First-principles data

americium(III) oxybromide (P4/nmm), neutral copper at an interstitial site, 24-atom cell; DFT (PBEsol); total spin magnetic moment of the cell: 49 μB; highest spin magnetic moment among all atomic sites: 5.366 μB
Ca₂Rh₃P (R3̄m), substitutional palladium on the rhodium site, 1 in 12; DFT (PBEsol); density of states N(E) averaged over approximately EF ± 0.4 eV: 0.480 states/eV per atom
Ge₇S₂Te₅ (Cm), neutral sulfur-on-tellurium antisite defect (site 1 of 5), 56-atom cell, from the pure elements; vdW-DF3-opt1 (remark: doubtful: it includes the strain energy of another functional's geometry); formation energy E_f: -0.31 eV
HfPdNiAl (P3̄m1); rev-vdW-DF2; density of states N(E) averaged over approximately EF ± 0.4 eV: 0.524 states/eV per atom
Al₅AsSe₄ (Immm); DFT (PBEsol); a-axis length: 3.776 Å; cell parameter along the b axis: 5.351 Å; c lattice constant: 19.03 Å; density ρ: 4.540 g/cm^3; ⟨dNN⟩: 2.645 Å; average distance between Se and its 6 nearest neighbours: 2.695 Å
SiSn (Fmmm), (001) surface, 21.9 Å film, hydrogen-capped; rev-vdW-DF2 (remark: doubtful: it includes the strain energy of another functional's geometry); surface energy γ relative to the bulk crystal and gas-phase H₂: 0.883 J/m^2
MoPt₄ (I4/m), (100) surface plane, 9.3 Å film; r2SCAN meta-GGA; work function: 5.27 eV
NaGaAs (C2/m), (001) surface plane, 7.1 Å film; r2SCAN meta-GGA; electron affinity χ: 2.33 eV
Y₂NiIn (P4/mmm), (110) surface plane, 9.6 Å film; DFT-LDA; work function: 3.56 eV
Ag₂CdSnS₂Se₂ (C2), neutral tin self-interstitial, 32-atom cell; B1WC; theoretical maximum gap around the Fermi energy: 1.139 eV; theoretical E_gap (HOMO-LUMO): 1.139 eV
Sn₄OF₆ (P2₁2₁2₁), (001) surface plane, 8.0 Å film; HISS+SOC; ionization potential: 6.77 eV
RbGdO₂ (R3̄m), (112̄0) surface plane, 7.0 Å film; HSE06 hybrid DFT; ionization potential: 3.98 eV
Rb₄HfTe₄ (I4̄2m); DFT (PBEsol); second-order elastic constant C33: 32.06 GPa; second-order elastic constant C44: 3.71 GPa; Voigt-Reuss-Hill Poisson ratio ν_VRH: 0.317; polycrystalline longitudinal elastic wave velocity vl: 2.245 km s⁻¹; aggregate shear-wave velocity VS: 1.161 km s⁻¹; Debye characteristic temperature from elastic data: 109.3 K
KLi₂LuSb₂ (P3̄m1); HSEsol; theoretical maximum gap around the Fermi energy: 1.133 eV; theoretical E_gap (HOMO-LUMO): 1.133 eV
Ca₄CuAg₃Te₄F₄ (I4̄2m); PBEsol+D3 (remark: doubtful); directional harmonic mean hole mass ⟨1/mh*⟩⁻¹: 0.440 m_e
manganese(IV) chloride (P2/c), neutral chlorine-site vacancy (1-fold site), 30-atom cell; r2SCAN+rVV10; total spin magnetic moment of the cell: 19 μB; highest spin magnetic moment among all atomic sites: 3.602 μB
Ag2BiSbSe4 (Imma); PET-MAD-S 1.6 (machine-learned potential); B0: 59 GPa
Hf₃TiS₂Se₆ (P3m1), neutral hafnium-site vacancy (site 1 of 3), 48-atom cell; MGGAC (remark: doubtful: the moment doesn't fit the electron count, so bands are partly filled on this k-mesh); total spin magnetic moment of the cell: 3.4 μB; highest spin magnetic moment among all atomic sites: 0.382 μB
silver orthothiophosphate (Pmn2₁), substitutional selenium on the phosphorus site, 1 in 4; AM05; theoretical maximum gap around the Fermi energy: 1.297 eV; theoretical E_gap (HOMO-LUMO): 0.000 eV [experiment: undoped Ag3PS4 (Pmn21): band gap = 2.43 eV (powder, diffuse reflectance)]
Cs₂Po₅ (C2/m); DFT (PBEsol); B0: 20 GPa
NiAuIn₂ (P3̄m1), (101̄0) surface plane, 10.8 Å film; HSE06 hybrid DFT; theoretical band gap: 0.00 eV
Zr₆C₅ (C2/m), substitutional boron on the carbon site (site 1 of 3), 1 in 15; DFT (PBEsol); substitutional energy: 1.21 eV
La₂BiTe (R3̄m); DFT (PBEsol) (remark: without LO-TO splitting); highest-frequency Γ mode without LO–TO splitting: 141 cm⁻¹
Ta₄V₂C₃ (P3m1), neutral tantalum self-interstitial, 36-atom cell, from the pure elements; DFT (PBEsol); formation energy E_f: 10.16 eV
La₂NSeF (C2/m), (110) surface plane, 7.6 Å film; r2SCAN meta-GGA (remark: doubtful: the cells may differ in a second way, such as a distortion that only some of them made, so their differences needn't come from the stated change); theoretical band gap: 2.17 eV
MgCd₃Se₂Te₂ (Cmm2); DFT-LDA; theoretical maximum gap around the Fermi energy: 0.657 eV; theoretical E_gap (HOMO-LUMO): 0.657 eV
Sn₂PtSe₆ (R3̄); rev-vdW-DF2 (remark: doubtful: two programs disagree under rev-vdW-DF2); electron band mass: 0.59 m_e
Pt₂NiAl₄ (R3̄m), (101̄0) surface plane, 4.8 Å film; r2SCAN+rVV10; specific surface energy: 1.95 J/m^2
NiSiP₂ (P3m1); r2SCAN+rVV10; density of states N(E) averaged over approximately EF ± 0.4 eV: 0.359 states/eV per atom
Au₂Ag₃ (C2/m), (001) surface plane, 9.1 Å film; MS1; theoretical band gap: 0.00 eV
Sc₄Zn₆SiGe (Fmm2); HSE06 hybrid DFT; mean atomic volume: 17.2 Å³ per atom
Hf2NiZnN (P4/nmm), (100) surface, 6.8 Å film; PBEsol+DMFT; theoretical band gap: 0.00 eV